How well do first-principles methods describe β-tridymite SiO2?

Density: calculated: HSE06 hybrid DFT 1.973 g/cm³; DFT (PBE) 1.919 g/cm³; r2SCAN meta-GGA 1.968 g/cm³; DFT (PBEsol) 1.941 g/cm³ | expt.: 2.2 g/cm³ (high tridymite, high-temperature form)
Volume: calculated: PBE+D3(BJ) 17.24 Å³/atom; r2SCAN meta-GGA 16.9 Å³/atom; DFT-LDA 16.88 Å³/atom; non-SCC DFTB (tight binding) 16.21 Å³/atom; HSE06 hybrid DFT 16.86 Å³/atom; SevenNet-0 (machine-learned potential) 17.29 Å³/atom; PET-OMat-S (machine-learned potential) 17.29 Å³/atom; DFT (PBE) 17.33 Å³/atom; PET-MAD-S 1.6 (machine-learned potential) 16.89 Å³/atom; MACE-MPA-0 (machine-learned potential) 17.29 Å³/atom; DFT (PBEsol) 17.13 Å³/atom; r2SCAN+D3(BJ) 16.83 Å³/atom; CHGNet 0.3.0+D3(BJ) (machine-learned potential) 17.17 Å³/atom; SevenNet-l3i5 (machine-learned potential) 17.29 Å³/atom | expt.: 15.23 Å³/atom (diffraction)
Lattice constant c: calculated: HSE06 hybrid DFT 8.537 Å; r2SCAN meta-GGA 8.541 Å; DFT (PBE) 8.616 Å; DFT (PBEsol) 8.583 Å | expt.: 8.25 Å (high tridymite (hexagonal), high-temperature form); 8.24 Å (β-tridymite, high-temperature phase)
Lattice constant a: calculated: DFT (PBE) 5.279 Å; HSE06 hybrid DFT 5.231 Å; r2SCAN meta-GGA 5.236 Å; DFT (PBEsol) 5.259 Å | expt.: 5.046 Å (tridymite); 5.03 Å (high tridymite, above 200 C)